Simulation summary

formula	symmetry	case	lab value	functional	remark	top optical phonon [cm⁻¹]
SiC (carborundum)	No. 194	at 8 GPa	SiC (3-layer polytype, F-43m) at ambient pressure: highest zone-centre phonon 795 cm⁻¹ (Raman)	GFN1-xTB (tight binding)	doubtful: it relaxed to a cell whose proportions differ from the given one's by over 8%; without LO-TO splitting	934
AlPO4 (aluminium orthophosphate)	No. 82	-2% biaxial strain in the (001) plane	-	DFT-r2SCAN	without LO-TO splitting	1108
BrI2Rb3	No. 123	on the lattice of Cs3BrI2	-	DFT-PBEsol	without LO-TO splitting	86
BiSbSeTe2	-	sheet	-	DFT-PBE	without LO-TO splitting	173
w-BN	P63mc	+1% uniaxial strain along [0001]	unstrained BN (hexagonal, AA' stacking, P63/mmc): highest zone-centre phonon 1366 cm⁻¹ (Raman spectroscopy)	PBE+D3(BJ)	without LO-TO splitting	1114
C5Si4Sn	No. 160	-	-	GFN1-xTB (tight binding)	without LO-TO splitting	876
germanium-IV	-	at 3 GPa	Ge (diamond, Fd-3m) at ambient pressure: highest zone-centre phonon 300.7 cm⁻¹ (single crystal, 298 K, Raman scattering)	DFT-PBEsol	without LO-TO splitting	274
HfTiO4 (hafnium titanate)	No. 65	-	-	DFT-PBEsol	without LO-TO splitting	800
Hf3S4Se2	No. 164	+2% biaxial strain in the (0001) plane, other dimensions held	-	rev-vdW-DF2	without LO-TO splitting	311
Ru4TaTi	No. 216	-	-	MACE-MPA-0 (machine-learned potential)	without LO-TO splitting	331
2H-tungsten(IV) selenide	No. 194	+3.6% biaxial strain in the (0001) plane	unstrained WSe2 (P63/mmc): highest zone-centre phonon 310 cm⁻¹ (resonant Raman scattering)	DFT (LDA)	without LO-TO splitting	299
CoCuMo6	No. 200	-	-	MACE-MPA-0 (machine-learned potential)	without LO-TO splitting	222
HfO4Sn	No. 30	on the lattice of SnGeO4	-	DFT-PBEsol	without LO-TO splitting	868
Na3SbS4	I-43m	+2% uniaxial strain along [111], other dimensions held	-	DFT-PBEsol	without LO-TO splitting	369
Al3AsBi2	No. 156	-	-	DFT-r2SCAN	without LO-TO splitting	348
cuprite (red copper oxide)	-	+3% uniaxial strain along [111], other dimensions held	unstrained Cu2O (cuprite, Pn-3m): highest zone-centre phonon 605 cm⁻¹ (single crystal, infrared reflectance with Kramers-Kronig transformation)	PET-MAD-S 1.6 (machine-learned potential)	without LO-TO splitting	630
HfSiO4 (hafnium(IV) silicate)	No. 115	on the lattice of HfTiO4	unstrained HfSiO4 (I41/amd): highest zone-centre phonon 1022 cm⁻¹ (powder, Raman spectroscopy)	MACE-MPA-0 (machine-learned potential)	without LO-TO splitting	703
MgHg2BeS4	P3m1	-	-	MACE-MPA-0+D3(BJ) (machine-learned potential)	without LO-TO splitting	580
Ag3Al	No. 221	-	-	MACE-MPA-0 (machine-learned potential)	without LO-TO splitting	179
LaCuOSe (lanthanum copper oxyselenide)	No. 129	on the lattice of LaCuOTe	-	DFT-r2SCAN	without LO-TO splitting	411
WRuN2	Cc	-	-	PET-OMat-S (machine-learned potential)	without LO-TO splitting	744
MgTe2Zn	No. 156	+1.6% biaxial strain in the (0001) plane, other dimensions held	-	DFT-PBEsol	without LO-TO splitting	250
Ta2S5	C2/m	-	-	RPBE	without LO-TO splitting	490
CdS2Sn	No. 123	-	-	rVV10	without LO-TO splitting	179
Ga3PSb2	No. 119	-	-	DFT-PBE	without LO-TO splitting	304
PbS4Zn3	No. 156	-	-	MACE-MPA-0 (machine-learned potential)	without LO-TO splitting	312
IrCo3Si4	R3	-	-	SevenNet-l3i5 (machine-learned potential)	without LO-TO splitting	390
O8Si2TaY	No. 119	+1.5% shear strain between [001] and [110]	-	DFT-PBEsol	without LO-TO splitting	1049
B5AlP4As2	Cm	-	-	GFN1-xTB (tight binding)	without LO-TO splitting	725
TiSi (titanium monosilicide)	No. 65	+3% biaxial strain in the (010) plane	-	PET-OMat-S (machine-learned potential)	without LO-TO splitting	338
Ga2In3P5	No. 44	-	-	MACE-MPA-0 (machine-learned potential)	without LO-TO splitting	340
MoP	P-6m2	-1.5% biaxial strain in the (0001) plane	unstrained MoP (P-6m2): highest zone-centre phonon 409 cm⁻¹ (single crystal, Raman at room temperature)	DFT-PBE	without LO-TO splitting	408